First-principles data

When unstrained PbS (Fm-3m) is measured, the volume is 25.91 Å³/atom (150 K, diffraction). Calculations on galena (PbS) [Fm-3m] (-0.5% uniaxial strain along [110]) with HSE06 yield an average volume per atom of 26.5 Å3/atom.
Calculations on monoclinic antimony sulfide [P2_1/c] with rVV10 (remark: without LO-TO splitting) yield a highest phonon wavenumber at q = 0 (without LO–TO splitting) of 320 1/cm.
Calculations on ZnCrF6 [R-3] (-2.4% uniaxial strain along [0001]) with HISS yield an average volume per atom of 12.8 Å3/atom.
Calculations on T′-phase lanthanum cuprate (-1.5% (100) biaxial strain) with r²SCAN yield a density of states within about 0.2 eV of the Fermi energy of 0.110 states/eV per atom, an energy difference ΔE with respect to the unstrained lattice of 4.147 meV atom⁻¹ and an average in-plane stress (tensile positive) of -3.208 GPa.